## trigonal AlBeAsTe (P3m1), temperature: 300, grain: 20
r²SCAN results
lattice thermal conductivity in its best direction at 300 K by the Boltzmann equation in r2SCAN: 55.77 W/(m K)
mean lattice thermal conductivity with one isotope of each element at 300 K by the Boltzmann equation in r2SCAN: 56.70 W/(m K)
share of the heat-carrying phonons' scattering that is by four-phonon collisions at 300 K by the Boltzmann equation in r2SCAN: 10.6 %
free path beyond which half of the heat is carried at 300 K by the Boltzmann equation in r2SCAN: 179.0 nm
lattice thermal conductivity along a at 300 K by the Boltzmann equation in r2SCAN: 55.77 W/(m K)
lattice thermal conductivity along b at 300 K by the Boltzmann equation in r2SCAN: 55.77 W/(m K)

## orthorhombic Tm<sub>3</sub>YO<sub>6</sub> (thulium yttrium oxide) (Ibca)
r²SCAN results
lattice thermal conductivity in its best direction at 300 K by the Boltzmann equation in r2SCAN: 12.39 W/(m K)

## CsIn(TeO3)BrCl (P21/c)
r²SCAN results
lattice thermal conductivity in its best direction at 300 K by the Boltzmann equation in r2SCAN: 0.57 W/(m K)

## rhombohedral Mg<sub>2</sub>Pt<sub>3</sub>O<sub>8</sub> (magnesium platinum oxide) (R-3m)
r²SCAN results
lattice thermal conductivity in its best direction at 300 K by the Boltzmann equation in r2SCAN: 25.97 W/(m K)

## rhombohedral AlZnAsS (R3m), temperature: 300
r²SCAN results
lattice thermal conductivity in its best direction at 300 K by the Boltzmann equation in r2SCAN: 17.24 W/(m K)
mean lattice thermal conductivity with one isotope of each element at 300 K by the Boltzmann equation in r2SCAN: 17.76 W/(m K)
share of the heat-carrying phonons' scattering that is by four-phonon collisions at 300 K by the Boltzmann equation in r2SCAN: 11.8 %
free path beyond which half of the heat is carried at 300 K by the Boltzmann equation in r2SCAN: 174.7 nm
lattice thermal conductivity along a at 300 K by the Boltzmann equation in r2SCAN: 17.24 W/(m K)
lattice thermal conductivity along b at 300 K by the Boltzmann equation in r2SCAN: 17.24 W/(m K)

## trigonal Mg<sub>2</sub>YBaLi<sub>3</sub>Sb<sub>4</sub> (P3m1), temperature: 300
r²SCAN results
lattice thermal conductivity in its best direction at 300 K by the Boltzmann equation in r2SCAN: 3.14 W/(m K)
mean lattice thermal conductivity with one isotope of each element at 300 K by the Boltzmann equation in r2SCAN: 2.79 W/(m K)
share of the heat-carrying phonons' scattering that is by four-phonon collisions at 300 K by the Boltzmann equation in r2SCAN: 8.9 %
free path beyond which half of the heat is carried at 300 K by the Boltzmann equation in r2SCAN: 30.0 nm
lattice thermal conductivity along a at 300 K by the Boltzmann equation in r2SCAN: 3.14 W/(m K)
lattice thermal conductivity along b at 300 K by the Boltzmann equation in r2SCAN: 3.14 W/(m K)

## tetragonal Zn<sub>2</sub>BiSb<sub>3</sub> (zinc bismuth antimonide) (P4<sub>1</sub>), temperature: 300
r²SCAN results
lattice thermal conductivity in its best direction at 300 K by the Boltzmann equation in r2SCAN: 4.75 W/(m K)
mean lattice thermal conductivity with one isotope of each element at 300 K by the Boltzmann equation in r2SCAN: 4.41 W/(m K)
share of the heat-carrying phonons' scattering that is by four-phonon collisions at 300 K by the Boltzmann equation in r2SCAN: 9.0 %
free path beyond which half of the heat is carried at 300 K by the Boltzmann equation in r2SCAN: 196.7 nm
lattice thermal conductivity along a at 300 K by the Boltzmann equation in r2SCAN: 4.75 W/(m K)
lattice thermal conductivity along b at 300 K by the Boltzmann equation in r2SCAN: 4.75 W/(m K)

## cubic BiTeI (F-43m), temperature: 300
r2SCAN+rVV10 results
lattice thermal conductivity in its best direction at 300 K by the Boltzmann equation in r2SCAN: 0.83 W/(m K)
mean lattice thermal conductivity with one isotope of each element at 300 K by the Boltzmann equation in r2SCAN: 0.84 W/(m K)
share of the heat-carrying phonons' scattering that is by four-phonon collisions at 300 K by the Boltzmann equation in r2SCAN: 11.0 %
free path beyond which half of the heat is carried at 300 K by the Boltzmann equation in r2SCAN: 72.1 nm
lattice thermal conductivity along a at 300 K by the Boltzmann equation in r2SCAN: 0.83 W/(m K)
lattice thermal conductivity along b at 300 K by the Boltzmann equation in r2SCAN: 0.83 W/(m K)
experiment: BiTeI (P3m1): thermal conductivity 0.86 W/(m K) (in the basal plane, 295 K, less the electrons' part)